* Ge3As4 (space group P63): DFT (r2SCAN) ΔH_f 0.18 eV per atom
* FeRuCo6Si8 (space group R3): DFT (PBEsol) ΔH_f -0.69 eV per atom
* InGaBSb3 (space group P3m1): DFT (PBEsol) ΔH_f 0.27 eV per atom
* InCu3O2 (space group Pmma): optB88-vdW ΔH_f -0.50 eV per atom
* Na2TaNbO6 (space group Pm): BLYP (remark: doubtful: it includes the strain energy of another functional's geometry) ΔH_f -2.77 eV per atom
* Mo6GaAs (space group Pm-3): rev-vdW-DF2 (remark: doubtful: it includes the strain energy of another functional's geometry) ΔH_f -0.11 eV per atom
* Cd2AsI (space group P-6m2): PET-OMat-S (machine-learned potential) ΔH_f -0.17 eV per atom
* B2 TiRu: DFT (PBEsol) ΔH_f -0.75 eV per atom [measured: formation enthalpy -154 kJ/mol (by calorimetry)]